compound & space group & system & functional & remark & result & experimental value \\
\hline
marcasite-type ruthenium diarsenide & Pnnm & +1.5% uniaxial strain along [010], other dimensions held & r²SCAN & - & lowest optical phonon at the zone centre (negative if imaginary) 133.2 cm⁻¹ & - \\
GeSiN2O & P21 & -2.4% biaxial strain in the (001) plane & PET-OMat-S (machine-learned potential) & - & volume 12.7 Å³ per atom & - \\
Al2Fe3Mo3C2 & P-4m2 & at 8 GPa & PBE & - & net moment 0.48 μB per atom & - \\
HZO & R-3m & - & r²SCAN+rVV10 & - & volume 10.8 Å³ per atom & - \\
V2Sr4O9 & P63/m & - & PBE+U & - & net moment 0.00 μB per atom & - \\
AlPd & R-3m & - & PBEsol+SOC & - & density of states within about 0.2 eV of the Fermi level 0.277 states/eV per atom; mean Fermi velocity 9.611 10⁵ m/s & - \\
Ge3Si2C7 & Cm & - & GFN1-xTB (tight binding) & - & density of states within about 0.4 eV of the Fermi level 0.186 states/eV per atom & - \\
MgSrO4 & I422 & - & r²SCAN & - & mean electron mass 0.87 electron masses & - \\
RuBi2 & Pnnm & - & r²SCAN & - & bulk modulus 103 GPa & - \\
cubic lead zirconate & Pm-3m & - & RPBE & - & calculated smallest direct gap 2.494 eV & - \\
CuAu-I-type NiMn & - & - & r²SCAN & doubtful: it relaxed to a cell whose proportions differ from the given one's by over 8% & net moment 0.00 μB per atom & - \\
HfNbO4 & P21/c & - & AM05 & doubtful: it includes the strain energy of another functional's geometry & energy relative to the R-3m structure -65.87 meV/atom & - \\
TiV2NbO8 & Cmmm & -0.5% uniaxial strain along [100] & PBEsol & - & net moment 0.25 μB per atom & - \\
Sn4Pd & Ccce & - & PET-OMat-S (machine-learned potential) & - & volume 24.9 Å³ per atom & volume = 23.55 Å³/atom (diffraction) \\
BaZn2As2 & Pnma & -3% uniaxial strain along [100] & PET-OMAD-S+D3(BJ) (machine-learned potential) & - & energy relative to the unstrained cell 3.671 meV/atom; uniaxial stress, positive in tension -1.778 GPa & - \\
Sn4S7Se & R3m & +0.75% uniaxial strain along [1-100] & PET-MAD-S 1.6 (machine-learned potential) & - & volume 24.1 Å³ per atom & - \\
Ti3C2Ge & P63/mmc & +1.6% biaxial strain in the (0001) plane & PBEsol & doubtful: the average over energy may be far from the value at the Fermi level itself, and can even change the other way & density of states within about 0.4 eV of the Fermi level 0.312 states/eV per atom & - \\
TaBiCs4F12 & P-3m1 & -3% uniaxial strain along [1-100] & SevenNet-0+D3(BJ) (machine-learned potential) & - & volume 22.2 Å³ per atom & - \\
WSi3O8 & C2 & - & PBEsol & - & volume 16.3 Å³ per atom & - \\
Zn5Mg3O8 & Amm2 & - & HSE06@PBE & - & calculated band gap 3.36 eV & - \\
Zn3CdSe2Te2 & P-4m2 & - & PBE & - & energy of formation -0.55 eV per atom & - \\
CrHfN & Cmmm & +3.38% shear strain between [100] and [001] & PBEsol & - & net moment 0.25 μB per atom & - \\
NbTi3MoN5 & I4mm & - & PBEsol & - & energy of formation -1.48 eV per atom & - \\
W2S3Se & Pm & - & HSE06@PBE & - & calculated smallest direct gap 2.010 eV & - \\